DFT results

Cs2HfTe3 (Cmcm, orthorhombic) / DFT (PBE) / formation enthalpy -1.04 eV/atom
CrVO3 (R-3, rhombohedral), start: r²SCAN / spin-polarised G0W0 from r2SCAN / energy of the lowest unoccupied d state above the CBM (G0W0 from r2SCAN) 0.00 eV
CsAuO (I4/mmm, tetragonal) / DFT (r2SCAN) / theoretical density 7.09 g cm⁻³ / energy relative to the most stable decomposition products -76 meV/atom / cohesive energy (E_coh) 3.26 eV/atom; vs experimental value: CsAuO (tetragonal, KAgO type, I-4): density 7.21 g/cm³ (X-ray)
Cs2LiInF6 (Fm-3m) / DFT (r2SCAN) / average volume per atom 16.4 Å^3/atom
Fr2IBr5 (C2/m, monoclinic) / the RPA on the volume (on PBEsol's orbitals) / V_RPA 38.65 Å^3/atom
magnesium telluride (P42/mnm, tetragonal) / hybrid DFT (HSE06) / computed min. direct gap 3.32 eV; vs experimental value: MgTe (F-43m): band gap 3.5 eV (quoted in the Experimental column of Table 1)
LaRhIn2 (Cmcm) / DFT (PBE) / computed VBM–CBM gap 0.00 eV
Li7N2Br (Cmmm, orthorhombic), start: r²SCAN / G0W0 from r2SCAN / lowest direct r2SCAN+G0W0 bandgap 3.39 eV / minimum direct gap minus fundamental gap from G0W0 on top of r2SCAN 0.22 eV
iron(III) fluoride (Pnma, orthorhombic) / r2SCAN+U / largest local moment 4.08 μB / saturation magnetization 0.00 T / energy change from FM to the most stable non-FM ordering -141 meV per magnetic atom; vs experimental value: FeF3 (R-3c): saturation magnetisation 0.004 T (300 K); FeF3 (pyrochlore, Fd-3m): ordered moment 3.32 μB (for Fe, neutron diffraction)
Zr2Nb7Ga (P4/mmm, tetragonal) / DFT (PBE) / incompressibility 143 GPa
UBiPo (I4/mmm, tetragonal) / r2SCAN+rVV10 / largest local moment 2.75 μB / saturation magnetization 0.00 T / absolute spin polarisation at the Fermi level 0.0 % / energy change from FM to the most stable non-FM ordering -9 meV per magnetic atom
Ce3Mn2N6 (I4/mmm, tetragonal) / the Hubbard-I limit (on PBEsol, with multiplets scaled to measurement) / f-ion oxidation state (Hubbard-I) 3 / energy to transfer an electron from the valence band to the f shell (Hubbard-I) 5.5 eV